Simulation summary

Q: What does GGA-PBE give for VO2 (Pmc2_1) (at 3 GPa) (remark: not the ground state; doubtful: the cells may differ in a second way, such as a distortion that only some of them made, so their differences needn't come from the stated change)?
A: The volume is 10.5 Å³/atom.
Experiment gives VO2 (P21/c) at ambient pressure a volume of 9.84 Å³/atom (diffraction).

Task: estimate the MACE-MPA-0 (machine-learned potential) result for O3-NaCoO2 (R-3m).
Answer: volume 10.0 Å³/atom

Task: estimate the PET-OMat-S (machine-learned potential) result for PtNi3Ge4 (Cmmm) (at 6 GPa).
Answer: volume 13.4 Å³/atom

Task: estimate the GGA-PBEsol result for wurtzite ZnSe (P63mc).
Answer: volume 22.3 Å³/atom
In the lab, it shows a volume of 22.39 Å³/atom (diffraction).

Task: estimate the SevenNet-0 (machine-learned potential) result for CdHg4S5 (R3m).
Answer: volume 27.0 Å³/atom

Task: estimate the rigid-ion Morse (force field) result for Ba2SnTiO6 (Fm-3m).
Answer: volume 13.4 Å³/atom

Task: estimate the PET-MAD-S 1.6 (machine-learned potential) result for NiSnSe (P2_13).
Answer: volume 18.5 Å³/atom

Task: estimate the r²SCAN result for Ta3NbC2 (Cm).
Answer: volume 13.9 Å³/atom

Q: What does GGA-PBE give for Ti3Ta2Pt4Cu (P4mm)?
A: The volume is 15.7 Å³/atom.

Task: estimate the CHGNet 0.3.0 (machine-learned potential) result for Pd4SiGe3 (P2_1/m).
Answer: volume 16.2 Å³/atom

Task: estimate the SevenNet-l3i5 (machine-learned potential) result for FePtNi2 (R-3m) (+0.5% uniaxial strain along [0001]).
Answer: volume 12.5 Å³/atom

Task: estimate the GGA-PBEsol result for B6N5P (R3) (-3.6% biaxial strain in the (0001) plane).
Answer: volume 6.4 Å³/atom

Q: What does rev-vdW-DF2 give for PbGeS2 (Pmc2_1)?
A: The volume is 23.3 Å³/atom.

Task: estimate the PET-MAD-S 1.6 (machine-learned potential) result for L11 NiCu (at 6 GPa).
Answer: volume 10.5 Å³/atom

Q: What does PBE+D3(BJ) give for AlB5Sb6 (P-6m2)?
A: The volume is 21.3 Å³/atom.

Task: estimate the GGA-PBE result for LiRh2Si2 (P4/mbm).
Answer: volume 13.6 Å³/atom